Simulation summary

Formula & Symmetry & Case & Theory & Remark & Result & lab value \\
\hline
Sn₂HfGeP₄ & Cm & - & DFT-PBE & - & volume 26.9 Å³ per atom & - \\
AgCuPtSn & F4̄3m & - & DFT-PBEsol & - & density of states within about 0.2 eV of the Fermi level 0.359 states/eV per atom; mean Fermi velocity 9.285 10⁵ m/s & - \\
Co₂TaNbO₈ & C2/m & - & PBE+U & - & largest spin moment on one atom 0.000 μB & - \\
GeBiSbTe4 & I-4m2 & at 1 GPa & DFT-PBE & - & volume 32.4 Å³ per atom & - \\
Au & Im-3m & - & PET-OMat-S (machine-learned potential) & - & energy relative to the fcc structure -6.05 meV/atom & - \\
In₈NAs₄Sb₃ & P3m1 & - & PET-OMat-S (machine-learned potential) & - & lowest optical phonon at the zone centre (negative if imaginary) 19.24 cm⁻¹ & - \\
Na₄B₂O₅ & C2/c & - & DFT-PBE & without LO-TO splitting & highest zone-center phonon 1331 cm⁻¹ & - \\
Hf2S3Se & Imm2 & on the lattice of Mo2S3Se & rev-vdW-DF2 & - & density of states within about 0.4 eV of the Fermi level 0.397 states/eV per atom & - \\
α-GaAsO₄ & - & +2% (0001) biaxial strain, out-of-plane dimension fixed & SevenNet-l3i5 (machine-learned potential) & - & energy relative to the unstrained cell 2.522 meV/atom; mean in-plane stress, positive in tension 1.335 GPa & - \\
Al₄PAs₃ & Pmm2 & (001)-plane biaxial strain: -1.6% & DFT-PBEsol & - & longest distance from P to its first shell of neighbours 2.383 Å; strain normal to the (001) plane 1.608 % & - \\
InGaN₂ & P3m1 & under 6 GPa & GW (G0W0@PBE) & - & computed band gap 0.96 eV & In0.5Ga0.5N (alloy, wurtzite, P63mc): band gap = 1.75 eV (film, 295 K, optical absorption) \\
K₃NaS₂O₈ & P3̄m1 & under 5 GPa & DFT-PBEsol & - & lowest optical phonon at the zone centre (negative if imaginary) 61.82 cm⁻¹; mean electronic relative permittivity 2.493; long-wavelength refractive index (mean over directions) 1.579; birefringence (extraordinary less ordinary index) 0.021 & K3NaS2O8 (glaserite, P-3m1) at ambient pressure: refractive index = 1.491 (at 589 nm, in the basal plane), size of the birefringence = 0.006 \\
GeSi3O8 & C2 & -1.2% biaxial strain in the (001) plane & DFT-r2SCAN & - & lattice constant a 6.983 Å; lattice constant b 6.978 Å; lattice constant c 6.922 Å; density 2.805 g/cm³; mean distance to the nearest neighbour 1.626 Å; shortest distance from O to its first shell of neighbours 1.611 Å & - \\
MnFe₂Pt & P6̄m2 & - & MACE-MPA-0 (machine-learned potential) & - & formation energy 0.05 eV per atom & - \\
SnGeO₂ & Cm & - & DFT-r2SCAN & - & computed band gap 1.79 eV & - \\
Ga₃AlO₆ & Cm & [001] axis strained uniaxially by +3% & GFN1-xTB (tight binding) & - & energy relative to the unstrained cell 3.092 meV/atom; uniaxial stress, positive in tension 2.147 GPa & - \\
Al₂CS & R3m & [112̄0] axis strained uniaxially by +2% & PBE0 & - & computed band gap 2.25 eV & - \\
MgCu₂ & Fd3̄m & - & DFT-r2SCAN & - & density of states within about 0.2 eV of the Fermi level 0.398 states/eV per atom & - \\
orthorhombic GeS & Pnma & +3% (100) biaxial strain, out-of-plane dimension fixed & PBE0@PBE & - & computed band gap 2.60 eV & unstrained GeS (orthorhombic, Pnma): band gap = 1.65 eV (direct) \\
KNaSbNbO₆ & F4̄3m & +3% (110) biaxial strain, out-of-plane dimension fixed & DFT-PBE & - & mean distance to the nearest neighbour 2.184 Å; shortest distance from O to its first shell of neighbours 2.016 Å; longest distance from O to its first shell of neighbours 2.080 Å & - \\
NiClI & - & sheet, +1% biaxial strain in its plane & LDA+U & doubtful & electron affinity 5.54 eV & - \\
β-Ge3N4 & P63/m & - & PBE+D3(BJ) & doubtful: it includes the strain energy of another functional's geometry & formation energy -0.08 eV per atom & Ge3N4 (phase not stated): formation enthalpy = -15.7 kcal/mol (298 K) \\
Rb₂NiP₂O₇ & Cm & - & PBE+U & - & lattice constant a 10.11 Å; lattice constant b 5.477 Å; lattice constant c 6.924 Å; β of the conventional cell 113.3 ° & - \\
K2CdZnAs2 & P-6m2 & - & HSEsol & - & computed band gap 0.34 eV & - \\
NaMgHBr₂ & Pmmm & - & DFT-PBEsol & - & volume 20.8 Å³ per atom & - \\
Ba₂ZrHfO₆ & Fm3̄m & - & DFT-PBE & - & computed band gap 3.26 eV & - \\
CsCl-type NiAl & - & [110] axis strained uniaxially by +2% & PET-OMat-S (machine-learned potential) & - & volume 12.1 Å³ per atom & unstrained NiAl (Pm-3m): volume = 11.96 Å³/atom (diffraction) \\
VAsCl & Amm2 & (100)-plane biaxial strain: -3% & PBE+D3(BJ) & - & density of states within about 0.4 eV of the Fermi level 0.609 states/eV per atom; spin polarisation near the Fermi level 4.69 %; energy relative to the unstrained cell 15.10 meV/atom; mean in-plane stress, positive in tension -5.242 GPa & - \\
tetragonal PbVO₃ & - & ferromagnetic (110) planes stacked antiferromagnetically & SCAN & - & computed band gap 1.01 eV & - \\
Nb₃Sn & Pm3̄m & (111)-plane biaxial strain: -1.5% & DFT-r2SCAN & - & volume 18.4 Å³ per atom & unstrained Nb3Sn (Pm-3n): volume = 18.64 Å³/atom (diffraction) \\
In₂GaAlO₆ & R3 & [0001] axis strained uniaxially by +0.75% & DFT-PBE & - & computed smallest direct gap 2.020 eV & - \\
AuCuV₂Se₄ & P6̄m2 & at the lattice parameters of AuCuV₂S₄ & DFT-PBE & - & mean distance to the nearest neighbour 2.275 Å; mean distance from the Se site to its 4 nearest neighbours 2.342 Å & - \\